First-principles data

At the DFT-r2SCAN level, tetragonal Pd$_2$SrGe$_2$ (I4/mmm) shows a V/N of 19.9 Å3/atom.
As measured, unstrained MgH2O2 (P-3m1) has a volume of 8.15 Å³/atom (diffraction). According to DFT (LDA), brucite (MgH$_2$O$_2$) ((0001)-plane biaxial strain: +1%) has a V/N of 7.5 Å3/atom.
As measured, GaN (P63mc) at ambient pressure has a volume of 11.52 Å³/atom (diffraction). According to DFT-PBEsol, hexagonal gallium mononitride (at 6 GPa) has a V/N of 11.0 Å3/atom.
In the lab, unstrained Re (P63/mmc) shows a volume of 14.71 Å³/atom (diffraction). At the PET-MAD-S 1.6 (machine-learned potential) level, hcp rhenium (P6$_3$/mmc) ((10$\bar{1}$0)-plane biaxial strain: +1.5%) shows a V/N of 15.0 Å3/atom.
At the DFT (LDA) level, cubic ordered Ba$_{0.25}$Sr$_{0.75}$Te (Pm$\bar{3}$m) shows a V/N of 36.4 Å3/atom.
Experiment gives Mg (P63/mmc) at ambient pressure a volume of 23.79 Å³/atom (diffraction). At the DFT-r2SCAN level, hcp elemental magnesium (at 6 GPa) shows a V/N of 20.0 Å3/atom.
When unstrained VB2 (P6/mmm) is measured, the volume is 7.82 Å³/atom (diffraction). According to DFT-PBEsol, hexagonal vanadium diboride (-0.75% uniaxial strain parallel to [11$\bar{2}$0]) has a V/N of 7.6 Å3/atom.
According to DFT-PBEsol, tetragonal B$_3$N$_2$As (I$\bar{4}$m2) (-2% uniaxial strain parallel to [100]) has a V/N of 8.0 Å3/atom.
Experimentally, CdSe (P63mc) has a volume of 28.05 Å³/atom (diffraction). According to DFT-PBEsol, hexagonal CdSe (cadmium(II) selenide) (P6$_3$/mmc) has a V/N of 22.7 Å3/atom.
In the lab, unstrained Sn (I41/amd) shows a volume of 27.05 Å³/atom (diffraction). At the GFN1-xTB (tight binding) level, β-Sn (I41/amd) (+4.5% biaxial strain in the (001) plane) shows a V/N of 24.1 Å3/atom.
As measured, Nb (Im-3m) at ambient pressure has a volume of 18.56 Å³/atom (diffraction). According to vdW-DF-cx, body-centered cubic columbium (at 6 GPa) has a V/N of 17.1 Å3/atom.
As measured, LaSb (Fm-3m) has a volume of 34.35 Å³/atom (diffraction). At the DFT-r2SCAN level, NaCl-type lanthanum monoantimonide shows a V/N of 35.3 Å3/atom.
Measurements on unstrained B (R-3m) find a volume of 7.32 Å³/atom (diffraction). At the r2SCAN+rVV10 level, alpha-elemental boron ((0001)-plane biaxial strain: -2%) shows a V/N of 6.9 Å3/atom.
According to PET-OMat-S (machine-learned potential), cubic NiMo$_3$ (Pm$\bar{3}$m) has a V/N of 14.5 Å3/atom.
Experiment gives unstrained Zr2N2S (P-3m1) a volume of 14.43 Å³/atom (diffraction). According to DFT-PBEsol, Zr2N2S (P-3m1) (+1% biaxial strain in the (0001) plane) has a V/N of 14.4 Å3/atom.
Experimentally, NaNbO2 (P63/mmc) has a volume of 11.01 Å³/atom (diffraction). At the DFT (LDA) level, NaNbO2 (P63/mmc) shows a V/N of 10.7 Å3/atom.